Computed values

cubic BaO3Sn in Pm-3m, cubic by PBEsol -> unit-cell parameter a 4.135 Å, density 7.141 g/cm3, mean nearest-neighbour (NN) spacing 2.239 Å, Sn–neighbour distance averaged over the 6 closest atoms 2.067 Å; vs measured: a = 4.117 Å (powder, X-ray diffraction), density = 7.24 g/cm³